First-principles data

formula  symmetry  system  method  remark  result  observed
USbTe  P4/nmm  -  HSE  -  density of states within about 0.2 eV of the Fermi level 0.409 states/eV per atom; spin polarisation near the Fermi level 49.09 %; largest spin moment on one atom 2.616 μB  ordered moment 1.93 μB (tetragonal P4/nmm, single crystal, for U, magnetization)
Ti4SnC2P  No. 187  -  PET-OMat-S (machine-learned potential)  -  elastic constant C44 133.1 GPa; Poisson's ratio (Hill average) 0.207; longitudinal speed of sound in a polycrystal 7.382 km/s; transverse speed of sound in a polycrystal 4.487 km/s; elastic Debye temperature 614.9 K  -
Ba2YbNbO6  No. 225  sulfur-on-oxygen substitution (S_O), 1 of 18 replaced  HSE  doubtful: it includes the strain energy of another functional's geometry  substitution energy 3.64 eV  -
La2Ir2Ni  C2/m  Pt substituting for Ir, 1 in 12  PET-OMat-S (machine-learned potential)  -  substitution energy -0.82 eV  -
SnGe3O8  No. 5  aluminum-on-germanium substitution (Al_Ge) (site 2 of 2), 1 of 6 replaced  PET-OMat-S+D3(BJ) (machine-learned potential)  doubtful: it relaxed to a cell whose proportions differ from the given one's by over 8%  substitution energy -1.00 eV  -
SrMg2AuGa  No. 107  (100) surface plane, t_film = 8.9 Å  r²SCAN  -  calculated band gap 0.00 eV  -
La3Ga3Al  No. 2  neutral gallium-site vacancy (V_Ga) (next to 2 Ga), 28-site supercell  r²SCAN  -  largest shift of a host atom 0.217 Å  -
PtCu5  No. 8  neutral copper-site vacancy (V_Cu) (site 3 of 5), 36-site supercell  GGA-PBEsol  -  density of states within about 0.4 eV of the Fermi level 0.402 states/eV per atom  -
Ti6SnSb2  No. 189  -  GGA-PBEsol  -  lowest optical phonon at the zone centre (negative if imaginary) 79.57 cm⁻¹  -
Ba2Ir3O9  No. 197  hydrogen-on-oxygen substitution (H_O) (site 2 of 2), 1 of 18 replaced  HSE  -  density of states within about 0.4 eV of the Fermi level 0.243 states/eV per atom  -
MgCd3S3Se  No. 6  phosphorus-on-sulfur substitution (P_S) (site 3 of 3), 1 of 12 replaced  r²SCAN  -  calculated widest gap near the Fermi level 1.656 eV; calculated gap between filled and empty levels 0.000 eV  -
In2Ga3PSb4  R3m  -  PET-OMat-S (machine-learned potential)  -  lowest optical phonon at the zone centre (negative if imaginary) 26.15 cm⁻¹  -
HfTe2  P-3m1  under -2.4% of biaxial strain in the (0001) plane  LDA (VWN)  -  density of states within about 0.4 eV of the Fermi level 0.328 states/eV per atom  -
RhPdGa  No. 107  (100) surface plane, t_film = 11.6 Å  GGA-PBEsol  -  surface energy 2.16 J/m²  -
MgZnO2  No. 51  mercury-on-zinc substitution (Hg_Zn) (site 1 of 2), 1 of 8 replaced  HSE  -  substitution energy 3.92 eV  -
TiCo2Al  -  (100) film, about 9 Å thick (on the ordered crystal's own axes), with Mg for the outermost Al  vdW-DF-C09  -  calculated band gap 0.00 eV  -